First-principles data

- Pb$_{4}$CGe$_{3}$ (space group P-4m2), (001) biaxial strain, ε$_{∥}$ = +3%, ε$_{⊥}$ = 0: vdW-DF3-opt2 calculated band gap 0.00 eV
- InGa4Al3As8 (space group R3m): PBEsol+D3 calculated minimum direct band gap 0.420 eV
- ordered Si$_{0.5}$Ge$_{0.5}$ (space group P3m1), at 3 GPa: DFT-LDA (remark: without LO-TO splitting) highest Γ-point phonon frequency 430 cm^-1 [measured: Si0.5Ge0.5 (diamond-type random alloy, Fd-3m): highest zone-centre phonon = 490 cm⁻¹ (film, 300 K, Raman scattering)]
- nickelous oxide (space group R-3m), uniaxial strain ∥ [1-100]: -2%: r²SCAN frequency of the highest optical mode at Γ in the computed cell 523.8 cm^-1, highest spin moment of any atom 1.588 μB, total energy per atom referenced to zero strain 2.719 meV atom⁻¹, uniaxial stress (+ tensile, − compressive) -4.818 GPa [measured: unstrained NiO (rhombohedral, R-3m): ordered moment = 2 μB (for Ni, neutron diffraction)]
- Mg$_{2}$CaNAs (space group P4/mmm): GGA-PBEsol volume 16.9 A^3/atom
- sodalite-type Mg$_{4}$P$_{6}$N$_{12}$S: MS1 formation enthalpy -0.95 eV/atom
- Cs2AgBiCl6 double perovskite (space group Fm-3m): GGA-PBEsol (remark: without LO-TO splitting) highest Γ-point phonon frequency 273 cm^-1 [measured: highest zone-centre phonon = 280 cm⁻¹ (single crystal, Raman spectroscopy at 532 nm)]
- Al$_{3}$Ti$_{4}$ (space group P6/mmm): GGA-PBEsol lowest Γ-point phonon frequency excluding acoustic modes (imaginary reported as negative) 162.4 cm^-1, e-ph resistivity at 300 K (I ∥ ab) 34.31 micro-ohm cm, phonon resistivity ρ$_{ph}$ parallel to c at T = 300 K 15.68 micro-ohm cm, λ 0.276, conduction-electron mean free path at 300 K 7.189 nm
- SnSrP$_{2}$O$_{8}$ (space group P-3): GGA-PBEsol (remark: without LO-TO splitting) highest Γ-point phonon frequency 1161 cm^-1
- Si$_{2}$CSn (space group Fmm2): r²SCAN formation enthalpy 0.39 eV/atom
- Cu$_{2}$NiMo (space group P4mm): MS-B86bl average band velocity magnitude at E$_{F}$ 3.752 10⁵ m/s
- MgY3Si2 (space group P4/mmm): GGA-PBEsol volume 22.7 A^3/atom
- Li$_{2}$SrGeS$_{2}$Se$_{2}$ (space group C2): AM05 formation enthalpy -1.21 eV/atom
- ordered GaAs$_{0.2}$Sb$_{0.8}$ (space group Imm2): GGA-PBEsol bulk elastic modulus 54 GPa
- MnAgO$_{2}$ (space group C2/m), +1% isotropic strain within the (100) plane: HSE (remark: not the ground state) volume 12.8 A^3/atom
- titanite-type CaGe$_{2}$O$_{5}$ (space group C2/c), +2% isotropic strain within the (001) plane: rigid-ion Morse (force field) volume 12.1 A^3/atom [measured: unstrained CaGe2O5 (P1): volume = 11.28 Å³/atom (diffraction)]